First-principles data

[HSE06+D3] triclinic W2MoSe3STe2 [P1], Cm configuration, 17% heteroatomic pairs: theoretical E_gap = 1.5 eV
[HLE16] monoclinic H4NiO2Br2 [C2/m]: theoretical E_gap = 1.1 eV
[PBEsol] Na2Sn2O5 [C2/m]: theoretical E_gap = 1.1 eV
[HSE06+D3(BJ)] triclinic C12H12Br2Cl2AuN2 [P-1] (remark: doubtful: the cells may be in different spin or electronic states, so their differences needn't come from the stated change): theoretical E_gap = 0.0 eV
[HSEsol] VSn2 [Fddd]: theoretical E_gap = 0.0 eV
[PBEsol+D3(BJ)] orthorhombic ZnGaF5 [Immm], +1.5% strain applied along the [100] axis: theoretical E_gap = 4.1 eV
[r2SCAN] HgZn4S2Se3 [R3m], -0.8% biaxial strain in the (10-10) plane: theoretical E_gap = 1.3 eV
[r2SCAN] tetragonal HgPbTe2 [P-4m2]: theoretical E_gap = 0.2 eV
[HSE06] tetragonal PtS [P42/m], under +2.25% shear between [100] and [001]: theoretical E_gap = 1.3 eV [lab value: unstrained PtS (P42/mmc): optical gap = 1.4 eV (at an unstated temperature, by diffuse reflectance)]
[r²SCAN-L] Sn3S2Se2Te2 [P3m1], P3m1 order with 33% unlike pairs: theoretical E_gap = 0.0 eV
[PBEsol] CsAgAu2Se2 [C2/m]: theoretical E_gap = 1.3 eV
[HSE06] tetragonal ordered CdSn0.5Ge0.5As2 [I-42m]: theoretical E_gap = 0.0 eV
[HSE06] rock-salt BaO [Fm-3m]: theoretical E_gap = 3.3 eV [lab value: band gap = 4.0 eV (rocksalt)]
[HSE06] CdHg3MgTe5 [R3m]: theoretical E_gap = 0.5 eV
[sX-LDA] cubic Ba2CdSeO6 [Fm-3m]: theoretical E_gap = 1.6 eV
[OFR2] hexagonal V4ZnAlC2 [P-6m2], +1% strain applied along the [1-100] axis: theoretical E_gap = 0.0 eV
[WC] CoCuAl [I4mm]: theoretical E_gap = 0.0 eV
[r2SCAN] tetragonal AgCuMgSiSe4 [I-4]: theoretical E_gap = 1.1 eV
[LDA] trigonal ZrSnSe2Te2 [P-3m1], biaxially strained by +1.5% in the (0001) plane: theoretical E_gap = 0.0 eV
[PBEsol+D3] orthorhombic CTe2 [Pbcn]: theoretical E_gap = 1.2 eV
[rev-vdW-DF2] triclinic PbNb2O2F8 [P-1]: theoretical E_gap = 4.1 eV
[HSE06] orthorhombic WAu3 [Pmmn], +1.5% strain applied along the [010] axis: theoretical E_gap = 0.0 eV
[rev-vdW-DF2] monoclinic NbNO2F6 [C2/m], under 0.5 GPa: theoretical E_gap = 3.5 eV
[PBEsol] monoclinic CaBiSe2Br [C2/m], same cell size and shape as CaBiS2Br: theoretical E_gap = 1.7 eV